Computed values

[OFR2] ZrGeTe₄ in Cmc2₁: a = 3.984 Å, unit cell dimension b = 16.182 Å, unit cell dimension c = 10.987 Å [observed: a = 3.986, b = 15.95, c = 11.021 Å (orthorhombic layered, single crystal XRD, on the paper's own axes)]
[AM05] Ba2V4Te3O18 in C2/c: mean atomic volume = 15.5 Å^3/atom [observed: volume 15.09 Å³/atom (293 K, diffraction)]
[B3LYP] cubic Laves phase HfZn₂: Hf spin magnetic moment m_s = 0.57 μ_B
[r2SCAN0] bixbyite Dy₂O₃, at the r²SCAN equilibrium geometry (remark: 4f levels left out): calculated direct gap E_g^dir = 6.54 eV [observed: band gap 4.9 eV (optical edge)]
[HSE06] Ba₄B₁₁O₂₀F in Cmc2₁: calculated direct gap E_g^dir = 6.67 eV
[PBE+U] BaNiF₄ in Cmc2₁: electronic part of the relative permittivity (ε_el) = 2.50
[r2SCAN0] berthierite (FeSb2S4) in Pnma (remark: in its own antiferromagnetic order): net magnetization = 0.00 μB/atom
[optB88-vdW] orthorhombic SiSe₂: calculated band gap = 1.46 eV [observed: SiSe2 (phase not stated): band gap 2.4 eV]